Computed values

[WC] ScTaN2 in P63/mmc, hexagonal: calculated E_gap = 0.0 eV
[PBEsol] CoPtB2 in Amm2: calculated E_gap = 0.0 eV
[LDA] ordered In0.75Ga0.25As in R3m, rhombohedral, biaxial ε∥ = +1.6%, (0001) plane (remark: doubtful: the gap is so narrow that the bands may be crossed or inverted): calculated E_gap = 0.1 eV; vs expt.: unstrained In0.75Ga0.25As (alloy, F-43m): band gap 0.57 eV (12 K, band-to-band photoluminescence peak)
[r2SCAN+rVV10] SnPBr in P3m1, trigonal, using the SnAsBr cell parameters: calculated E_gap = 0.8 eV
[PBEsol] HfZr3O8 in Pmm2, +2.4% uniaxial strain along [001], other dimensions held: calculated E_gap = 4.2 eV
[RPBE] In6As5Sb in P3m1, trigonal: calculated E_gap = 0.0 eV
[HSE06] La2TeO6 in R-3, rhombohedral: calculated E_gap = 5.1 eV; vs expt.: La2TeO6 (P212121): band gap 4.3 eV (powder, diffuse reflectance)
[LDA] Sn2O3 in Cmcm, orthorhombic: calculated E_gap = 1.4 eV
[LDA] PtNi3Si4 in Pmc21, orthorhombic, uniaxial strain ε = +2% along [100]: calculated E_gap = 0.0 eV
[HSEsol] LaYNb2O8 in C2, monoclinic, uniaxial strain ε = -1.5% along [010]: calculated E_gap = 5.2 eV
[LDA] WC-type MoN, biaxial ε∥ = +3%, (0001) plane: calculated E_gap = 0.0 eV; vs expt.: unstrained MoN (hexagonal, ordered, P63mc): band gap 0 eV (a metal, no gap)
[HSE06] ZrSiS in P4/nmm, tetragonal, uniaxial strain ε = +1.6% along [100]: calculated E_gap = 0.0 eV; vs expt.: unstrained ZrSiS (tetragonal layered, P4/nmm): band gap 0 eV (metallic, no gap)